Q: What does DFT-LDA give for Pd3V in P63/mmc?
A: The net moment is 0.27 μB/atom.

Q: What does DFT (PBEsol) give for RuY3Ba in P63/mmc?
A: The bulk modulus is 31 GPa.

Q: What does HSE06 hybrid DFT give for Ga3ZnLa in I4mm?
A: The density of states within about 0.4 eV of the Fermi level is 0.214 states/eV per atom.

Q: What does N12 give for Va_O^0 (site 3 of 8) in Sn2ZnCd3O8 in Pm (vs. pure elements, 28 atoms/cell) (remark: doubtful: it includes the strain energy of another functional's geometry)?
A: The defect formation energy is 3.34 eV.

Task: estimate the PET-OMAD-S (machine-learned potential) result for AgMgBa in I4/mmm.
Answer: energy of formation -0.16 eV/atom

Q: What does HISS give for the (10-10) CoIr surface in P-3m1 (film thickness 9.2 Å) (remark: doubtful: it includes the strain energy of another functional's geometry)?
A: The surface energy is 2.41 J/m2.

Experiment gives Al2GaN3 (alloy, P63mc) a band gap of 4.87 eV (film, optical transmittance and reflectance).
Task: estimate the HSE06 hybrid DFT result for Al2GaN3 in C2/m.
Answer: computed widest gap near the Fermi level 4.314 eV and computed gap between filled and empty levels 4.314 eV

Task: estimate the rev-vdW-DF2 result for the (110) Al4RhRu3 surface in P4/mmm (film thickness 10.5 Å).
Answer: work function 5.02 eV

Q: What does BLYP give for Na_Ti (15-fold site) in D88 pentatitanium trisilicide (1/20 substitution) (remark: doubtful: it includes the strain energy of another functional's geometry)?
A: The substitution energy is 2.16 eV.

Task: estimate the optPBE-vdW result for the (100) surface of Ba2CdP2 in Cmc21 (4.4 Å film).
Answer: ionization energy 2.71 eV

Q: What does HISS give for Sr2PbSnO6 in P21/c (remark: doubtful)?
A: The hole mass (harmonic mean over directions) is 0.810 m_e.

Q: What does optB88-vdW give for P_Al^0 (site 4 of 4) in Al4N3P in P3m1 (vs. pure elements, 32 atoms/cell) (remark: doubtful: it includes the strain energy of another functional's geometry)?
A: The defect formation energy is 0.83 eV.

Task: estimate the MACE-MPA-0 (machine-learned potential) result for Cu3Ni3Sb2 in Fmmm (remark: doubtful: the cell and its end members may not have kept one structure).
Answer: energy of mixing from Ni3Sb and Cu3Sb in the Pm-3m structure 9.530 meV/atom

Task: estimate the HSE06 hybrid DFT result for Va_As^0 in AsP3 in R3 (P-rich environment, 36 atoms per supercell) (remark: doubtful: it includes the strain energy of another functional's geometry).
Answer: defect formation energy 3.10 eV

Task: estimate the DFT (PBEsol) result for InMn4Nb in F-43m.
Answer: lattice constant a 6.783 Å

Task: estimate the PBEsol+DMFT result for the (110) surface of CoNi2Cu in P4/mmm (7.0 Å film).
Answer: largest lasting moment of a d shell in the paramagnet 1.596 μB and largest instantaneous moment of a d shell 1.851 μB

Q: What does r²SCAN+D3(BJ) give for a sheet of TiSTe in P2/m (1 monolayer)?
A: The density of states within about 0.2 eV of the Fermi level is 0.256 states/eV per atom.

Task: estimate the HSE06+D3(BJ) result for a sheet of Mo3W2S2Se8 in Cm (1 monolayer).
Answer: mean electron mass 0.41 m_e

Task: estimate the DFT (PBEsol) result for Mo2N3 in Cm.
Answer: lowest optical phonon at the zone centre (negative if imaginary) 160.2 cm⁻¹

Task: estimate the SevenNet-l3i5 (machine-learned potential) result for AlFe5Ti4 in P4/mmm (remark: without LO-TO splitting).
Answer: top optical phonon 323 cm-1

Task: estimate the r2SCAN meta-GGA result for the (100) Al2InAs2Sb surface in I-4m2 (film thickness 10.6 Å).
Answer: electron affinity 4.20 eV

Q: What does PET-OMat-S (machine-learned potential) give for In2Au4MgCa in C2/m (remark: doubtful)?
A: The volume is 20.8 Å³/atom.

Q: What does AK13 give for VTiHf2O8 in Pmmm?
A: The largest spin moment on one atom is 1.111 μB.

Q: What does r²SCAN+rVV10 give for the (0001) Ni3Nb surface in R-3m (film thickness 6.4 Å)?
A: The surface energy is 2.63 J/m2.